First-principles data

Formula	Space group	Case	Theory	Remark	Result	lab value
BaSrSi$_4$ (barium strontium silicide)	P2/m, monoclinic	(010) in-plane biaxial strain of +1.5%	PET-MAD-S 1.6 (machine-learned potential)	-	mean atomic volume 25.0 Å3/atom	-
Li$_2$AgTl intermetallic	Fm$\bar{3}$m, cubic	at the lattice parameters of Li$_2$AgSn	r2SCAN	-	density of states within about 0.2 eV of the Fermi energy 0.288 states/eV per atom; Fermi-surface average of v$_F$ 11.46 10⁵ m/s	-
TaTiN$_2$ (tantalum titanium nitride)	P4/mmm, tetragonal	-	LDA	-	mass density 10.97 g/cm³; mean NN distance 2.130 Å; lattice parameter a 3.021 Å; lattice constant c 4.259 Å; mean Ti-site bond distance (CN = 6) 2.134 Å	-
LiCu$_2$F$_5$ (lithium copper fluoride)	Cmcm, orthorhombic	-	vdW-DF2	-	density of states within about 0.4 eV of the Fermi energy 0.683 states/eV per atom; largest local magnetic moment (spin contribution) 0.002 μB	-
RuNiAg intermetallic	Fmm2, orthorhombic	-	PBE	-	magnetic moment 0.46 μ_B/atom	-
MoRu$_{11}$ intermetallic	R32, rhombohedral	-	PBEsol+SOC	-	density of states within about 0.4 eV of the Fermi energy 0.897 states/eV per atom	-
RuPd$_2$NiGe$_2$ (ruthenium palladium nickel germanide)	P$\bar{4}$m2, tetragonal	(001) in-plane biaxial strain of -0.5%	PBE	-	density of states within about 0.2 eV of the Fermi energy 0.751 states/eV per atom	-
Co3Pd	Imm2	spins ferromagnetic	PBEsol	-	magnetic moment 1.43 μ_B/atom	-
Ga$_2$AlP$_3$ (gallium aluminum phosphide)	P3m1, trigonal	+1.2% strain applied along the [1$\bar{1}$00] axis	GFN1-xTB (tight binding)	-	elastic strain energy 0.986 meV per atom; uniaxial tensile stress (negative in compression) 1.208 GPa	-
TaVN$_2$ (tantalum vanadium nitride)	P4/mmm, tetragonal	10 GPa	PBEsol	-	mean atomic volume 9.4 Å3/atom	-
bismuth(III) selenide	Pnma, orthorhombic	(010) in-plane biaxial strain of -4.5%	PET-OMat-S+D3(BJ) (machine-learned potential)	-	elastic strain energy 25.19 meV per atom; mean in-plane normal stress in the tension-positive convention -3.390 GPa	-
Al$_2$PSb	R3m, rhombohedral	(0001) in-plane biaxial strain of +1%	PBE	-	elastic strain energy 1.938 meV per atom; mean in-plane normal stress in the tension-positive convention 1.294 GPa	-
zinc silicon nitride	R3m, rhombohedral	-2.25% strain applied along the [11$\bar{2}$0] axis	PBE	-	mean atomic volume 10.7 Å3/atom	-
vacancy-ordered double perovskite Cs2TeCl6	Fm-3m	+2% biaxial strain in the (001) plane	PBEsol	-	mass density 3.477 g/cm³; mean NN distance 2.800 Å; shortest bond length from Cl to its first coordination sphere 2.540 Å; longest Cl–X distance (X = first-shell neighbor) 2.549 Å; out-of-plane strain ε$_⊥$ for the (001) orientation -1.740 %	unstrained Cs2TeCl6 (Fm-3m): density = 3.5 g/cm³
vanadium nitride	P4/nmm, tetragonal	2 GPa	GFN1-xTB (tight binding)	doubtful	mean atomic volume 8.2 Å3/atom	VN (Fm-3m) at ambient pressure: volume = 8.79 Å³/atom (diffraction)
LiNO3	R-3c	+1% uniaxial strain along [11-20]	PBEsol	-	calculated VBM–CBM gap 3.03 eV	-
Ni$_3$Ag$_3$Sn$_2$ intermetallic	Pmm2, orthorhombic	(010) in-plane biaxial strain of -1%	PBEsol	-	longest Ni–X distance (X = first-shell neighbor) 3.075 Å; out-of-plane strain ε$_⊥$ for the (010) orientation 1.391 %	-
Y$_3$AlO$_6$ (yttrium aluminum oxide)	Cm, monoclinic	-	MACE-MPA-0 (machine-learned potential)	-	mean atomic volume 14.9 Å3/atom	-
Mg3SSe2	P-6m2	-	r²SCAN+D4	-	effective mass of electrons 0.48 m₀	-
SrCaAl$_4$Si$_4$ (strontium calcium aluminum silicide)	P2/m, monoclinic	(001) in-plane biaxial strain of -3%	RPBE	-	mean atomic volume 21.4 Å3/atom	-
In2ClBr	Amm2	-	PBEsol	-	E$_f$ -0.76 eV atom⁻¹	-
Sn$_2$NBr	-	two-dimensional crystal	WC	-	calculated VBM–CBM gap 0.66 eV	-
CSi7	Cm	+1.5% biaxial strain in the (001) plane	GFN1-xTB (tight binding)	-	density of states within about 0.2 eV of the Fermi energy 0.044 states/eV per atom; elastic strain energy 4.616 meV per atom; mean in-plane normal stress in the tension-positive convention 2.542 GPa	-
NbWMo2S8	P-6m2	at 1.5 GPa	PBE+D3(BJ)	-	mean atomic volume 17.1 Å3/atom	-